DFT results

GeTiO₄ (#173); PBEsol; calculated E_gap: 4.31 eV
Sn3SiO8 (C2/m), on the lattice of Sn3GeO8; PBE; mean NN distance: 1.947 Å; Si-site bond length averaged over the 6 nearest neighbours: 1.877 Å
SrIrO3 (Pm-3m), on the lattice of SrCoO3; vdW-DF-C09; DOS within ~0.2 eV of EF: 0.597 states/eV per atom
willemite-II Si₃N₄ (#220); PBE; length of lattice vector a: 6.490 Å; mass per unit volume: 3.408 g cm⁻³; mean NN distance: 1.756 Å; distance from nitrogen to the closest atom in its first coordination shell: 1.756 Å; maximum distance from N to its first-shell neighbors: 1.756 Å; vs expt.: Si3N4 (phase not stated): density = 3.184 g/cm³
InBAsSb (#25), +0.5% biaxial strain in the (001) plane; PBEsol; DOS within ~0.2 eV of EF: 0.403 states/eV per atom; average Fermi velocity: 6.655 10⁵ m/s; total energy per atom referenced to zero strain: 0.325 meV atom⁻¹; avg. in-plane stress (+ = tension): 0.393 GPa
La₃FeAl₂O₉ (#123), -1.2% biaxial strain in the (001) plane; PBEsol; V/N: 10.7 Å³ per atom
MoSeS (#12), +2% biaxial strain in the (100) plane; LDA; calculated E_gap: 0.67 eV; vs expt.: MoSeS (Janus 1H monolayer, P3m1): optical gap = 1.75 eV (monolayer, 77 K, photoluminescence)
LaYSc₂O₆ (#155); PBE; length of lattice vector a: 5.733 Å; lattice parameter c: 13.88 Å; mass per unit volume: 5.218 g cm⁻³; mean NN distance: 2.136 Å
ordered W₀.₅Mo₀.₅O₃ (#85), +1% biaxial strain in the (001) plane; TPSS (remark: doubtful: the gap is so narrow that the bands may be inverted); CBM effective mass: 0.22 m_e
Cu₃GeO₄ (#8); rev-vdW-DF2; V/N: 11.2 Å³ per atom
TlSnF₃ (#221); PBEsol; length of lattice vector a: 4.634 Å; mass per unit volume: 6.342 g cm⁻³; mean NN distance: 2.509 Å; distance from tin to the closest atom in its first coordination shell: 2.317 Å; maximum distance from Sn to its first-shell neighbors: 2.317 Å
NbMoN₂ (#164); PET-OMat-S (machine-learned potential); elastic modulus C44: 241.8 GPa
Ca₃SiSe (#74), -1% biaxial strain in the (001) plane; HSE06@PBE; calculated E_gap: 0.97 eV
monoclinic CsHSO₄, -1% biaxial strain in the (100) plane; PET-OMAD-S (machine-learned potential); V/N: 16.2 Å³ per atom; vs expt.: unstrained CsHSO4 (P21/c): volume = 16.35 Å³/atom (diffraction)
SnGeSe4 (P-3m1), +2.4% uniaxial strain along [0001]; r²SCAN+D3(BJ); calculated E_gap: 0.22 eV
ZrSnS4, sheet, +2.4% uniaxial strain in its plane, at right angles to a shortest lattice vector; PBEsol; E_vac − E_CBM: 6.34 eV